DFT-LDA run on polar orthorhombic (Pca21) Hf0.5Zr0.5O2 with Sr on 3.12% of the cation sites and compensating vacancies on 1.56% of the O sites, (111) film at -1% biaxial strain, one quasi-random Zr16Hf15SrO63 cell (remark: not checked against measurements) finished: a lattice parameter = 5.184 Å, b-axis length = 4.987 Å, cell parameter c = 5.020 Å
r2SCAN meta-GGA run on wurtzite GaN with Ti on 18.8% of the cation sites and compensating vacancies on 6.25% of the cation sites, stress-free, one quasi-random Ga36Ti9N48 cell (remark: not checked against measurements) finished: a lattice parameter = 3.218 Å, cell parameter c = 5.158 Å
r2SCAN meta-GGA run on layered hexagonal (held flat) GaN with Zr on 12.5% of the cation sites and compensating vacancies on 4.17% of the cation sites, stress-free, one quasi-random Ga40Zr6N48 cell (remark: not checked against measurements) finished: a lattice parameter = 3.357 Å, cell parameter c = 4.748 Å
DFT-LDA run on LaScO₃ with the perovskite structure, film orientation: (110), biaxial strain: 0%, SG: P1̄, axes: pseudocubic, a ≤ b (remark: not checked against measurements) finished: unit cell parameter a = 3.984 Å, cell length b = 3.999 Å, unit-cell edge length c = 3.993 Å, formula unit volume V_fu = 63.60 Å3, average cation–anion–cation bond angle between linked octahedra = 148.5 °, maximum angular distortion of the unit cell from 90° = 0.5 °
r2SCAN+rVV10 run on perovskite CaTiO₃:Y,Al (6 Y_Ca + 6 Al_Ti per 8 f.u.), single SQS realization in space group Pm, no external stress, a ≤ b ≤ c in the pseudocubic frame (remark: not checked against measurements) finished: unit cell parameter a = 3.712 Å, cell length b = 3.729 Å, unit-cell edge length c = 3.737 Å, formula unit volume V_fu = 51.71 Å3
DFT (PBEsol) run on wurtzite-structure AlN containing 16.7 at.% magnesium and 16.7 at.% zirconium relative to total cations, (0001) film, ε_xx = ε_yy = +2%, single SQS cell (Al₃₂Mg₈Zr₈N₄₈) (remark: not checked against measurements) finished: a lattice parameter = 3.316 Å, cell parameter c = 4.905 Å
r2SCAN+rVV10 run on Sc-substituted rutile TiO₂ (8-f.u. supercell, 2 Sc_Ti, 1 oxygen vacancy), pseudomorphic (110) film on MoO₂, lowest-energy arrangement identified, monoclinic Cm, parent rutile axes, a ≤ b (remark: not checked against measurements; for one orientation of the dopants) finished: unit cell parameter a = 4.983 Å, cell length b = 4.994 Å, unit-cell edge length c = 2.782 Å, formula unit volume V_fu = 34.40 Å3, maximum angular distortion of the unit cell from 90° = 6.5 °
r2SCAN meta-GGA run on CaAu₂Ge₂ in No. 139 finished: unit-cell parameter a = 4.449 Å, cell parameter along the c axis = 10.329 Å [lab value: a = 4.43, c = 10.23 Å (diffraction)]
r2SCAN+rVV10 run on Ti-site-substituted SrTiO₃ in the perovskite structure (5 Zr per 8 f.u.), single SQS, zero stress, space group P1, pseudocubic axes with a ≤ b ≤ c (remark: not checked against measurements) finished: unit cell parameter a = 4.025 Å, cell length b = 4.032 Å, unit-cell edge length c = 4.033 Å, formula unit volume V_fu = 65.44 Å3, average cation–anion–cation bond angle between linked octahedra = 161.2 °, maximum angular distortion of the unit cell from 90° = 0.1 °
r2SCAN+rVV10 run on wurtzite AlN with Y on 8.33% of the cation sites, (0001) film at +3% biaxial strain, one quasi-random Al44Y4N48 cell (remark: not checked against measurements) finished: a lattice parameter = 3.261 Å, cell parameter c = 4.908 Å
r2SCAN meta-GGA run on wurtzite-type Al₀.₆₇Sc₀.₃₃N with gallium substituted on 8.33% of the cation sites, unstressed, disorder represented by a single Al₂₈Sc₁₆Ga₄N₄₈ quasirandom cell finished: a lattice parameter = 3.268 Å, cell parameter c = 5.039 Å
HSE06 hybrid DFT run on wurtzite AlN with Ga on 16.7% of the cation sites and La on 16.7% of the cation sites, stress-free, one quasi-random Al32Ga8La8N48 cell (remark: not checked against measurements) finished: a lattice parameter = 3.260 Å, cell parameter c = 5.211 Å
r2SCAN+rVV10 run on TiO₂ (rutile), (111) film, -1% biaxial strain, space group C2/m, ideal rutile axes with a ≤ b (remark: not checked against measurements) finished: unit cell parameter a = 4.550 Å, cell length b = 4.550 Å, unit-cell edge length c = 2.954 Å, formula unit volume V_fu = 30.58 Å3, maximum angular distortion of the unit cell from 90° = 0.7 °
DFT-LDA run on zinc blende GaN with Er on 50% of the cation sites, stress-free, one quasi-random Ga24Er24N48 cell (remark: not checked against measurements) finished: a lattice parameter = 4.789 Å
r2SCAN meta-GGA run on Hf₂Ni in No. 140 finished: unit-cell parameter a = 6.375 Å, cell parameter along the c axis = 5.233 Å [lab value: a = 6.405, c = 5.252 Å]
DFT (PBEsol) run on Pca21-phase HfO₂ doped with 12.5% Al and 6.25% Ge (cation-site basis) and containing 3.12% compensating O vacancies (O-site basis), unstressed, disorder represented by a single Hf₂₆Al₄Ge₂O₆₂ quasirandom cell (remark: not checked against measurements; the polar phase is strongly distorted) finished: a lattice parameter = 5.213 Å, b-axis length = 4.982 Å, cell parameter c = 4.991 Å
DFT-LDA run on chromium-doped Hf₀.₅Zr₀.₅O₂ in the polar Pca2_1 phase, Cr on 18.8% of cation sites with compensating V_O on 4.69% of O sites, unstressed, disorder represented by a single Hf₁₃Zr₁₃Cr₆O₆₁ quasirandom cell (remark: not checked against measurements) finished: a lattice parameter = 5.120 Å, b-axis length = 4.978 Å, cell parameter c = 4.994 Å
RPBE run on AuAl2 in Fm-3m, fluorite-type structure finished: unit-cell parameter a = 6.097 Å [lab value: a = 5.99 Å (C1 (fluorite or antifluorite type))]
DFT-LDA run on Sc-substituted rutile TiO₂ (8-f.u. supercell, 2 Sc_Ti, 1 oxygen vacancy), (001) film held at +2% biaxial epitaxial strain, most favorable configuration found, Imm2 (No. 44), ideal rutile coordinate system with a ≤ b (remark: not checked against measurements) finished: unit cell parameter a = 4.690 Å, cell length b = 4.690 Å, unit-cell edge length c = 2.986 Å, formula unit volume V_fu = 32.79 Å3, maximum angular distortion of the unit cell from 90° = 3.3 °
r2SCAN+rVV10 run on Sr-site-substituted SrTiO₃ in the perovskite structure (4 Ca per 8 f.u.), one special quasirandom structure, (110) film biaxially strained by 0%, Pm phase, pseudocubic a ≤ b (remark: not checked against measurements; for one orientation of the dopants) finished: unit cell parameter a = 3.840 Å, cell length b = 3.899 Å, unit-cell edge length c = 3.868 Å, formula unit volume V_fu = 57.91 Å3
r2SCAN+rVV10 run on SrHfO₃ perovskite containing 1 strontium vacancy and 1 oxygen vacancy per 8 formula units, min-energy config. found, stress = 0, SG Pm, axes a_pc ≤ b_pc ≤ c_pc (remark: not checked against measurements) finished: unit cell parameter a = 4.070 Å, cell length b = 4.075 Å, unit-cell edge length c = 4.089 Å, formula unit volume V_fu = 67.81 Å3, average cation–anion–cation bond angle between linked octahedra = 159.9 °, maximum angular distortion of the unit cell from 90° = 0.4 °
r2SCAN+rVV10 run on wurtzite-structure GaN containing 8.33 at.% beryllium and 8.33 at.% tin relative to total cations, unstressed, disorder represented by a single Ga₄₀Be₄Sn₄N₄₈ quasirandom cell (remark: not checked against measurements) finished: a lattice parameter = 3.177 Å, cell parameter c = 5.167 Å
r2SCAN+rVV10 run on rock salt AlN with Er on 4.17% of the cation sites, stress-free, one quasi-random Al46Er2N48 cell (remark: not checked against measurements) finished: a lattice parameter = 4.082 Å
r2SCAN+rVV10 run on polar orthorhombic (Pca21) ZrO2 with Ga on 6.25% of the cation sites and F on 3.12% of the anion sites, stress-free, one quasi-random Zr30Ga2O62F2 cell (remark: not checked against measurements) finished: a lattice parameter = 5.282 Å, b-axis length = 5.051 Å, cell parameter c = 5.074 Å
HSE06 hybrid DFT run on wurtzite-structure AlN containing 8.33 at.% calcium and 8.33 at.% zirconium relative to total cations, unstressed, disorder represented by a single Al₄₀Ca₄Zr₄N₄₈ quasirandom cell (remark: not checked against measurements) finished: a lattice parameter = 3.208 Å, cell parameter c = 5.042 Å
r2SCAN+rVV10 run on zinc-doped ZrO₂ in the polar Pca2_1 phase, Zn on 3.12% of cation sites with compensating V_O on 1.56% of O sites, (001) film, ε_xx = ε_yy = -2%, single SQS cell (Zr₃₁ZnO₆₃) (remark: not checked against measurements) finished: a lattice parameter = 5.158 Å, b-axis length = 4.957 Å, cell parameter c = 5.163 Å
r2SCAN meta-GGA run on wurtzite AlN with Sc on 16.7% of the cation sites, with the dopants confined to every second basal plane, stress-free, Al40Sc8N48 cell finished: a lattice parameter = 3.181 Å, cell parameter c = 5.025 Å
DFT (PBEsol) run on zinc blende GaN with Zn on 12.5% of the cation sites and Hf on 12.5% of the cation sites, stress-free, one quasi-random Ga36Zn6Hf6N48 cell (remark: not checked against measurements) finished: a lattice parameter = 4.561 Å
DFT-LDA run on wurtzite-type ZnO with beryllium substituted on 41.7% of the cation sites, unstressed, disorder represented by a single Zn₂₈Be₂₀O₄₈ quasirandom cell (remark: not checked against measurements) finished: a lattice parameter = 2.966 Å, cell parameter c = 4.818 Å
r2SCAN meta-GGA run on Pd3TlH in Pm-3m finished: unit-cell parameter a = 4.092 Å [lab value: a = 4.063 Å (X-ray and neutron powder diffraction)]
DFT (PBEsol) run on scandium-doped GaN, hexagonal BN-like polymorph with planarity enforced, 33.3% cation-site doping, pinned to the wurtzite polymorph's (0001) surface mesh, biaxial in-plane strain of -2%, cation disorder from a single Ga₃₂Sc₁₆N₄₈ SQS (remark: not checked against measurements) finished: a lattice parameter = 3.233 Å, cell parameter c = 5.040 Å
RPBE run on Ir in Fm-3m, under a constant hydrostatic pressure of 4 GPa finished: unit-cell parameter a = 3.870 Å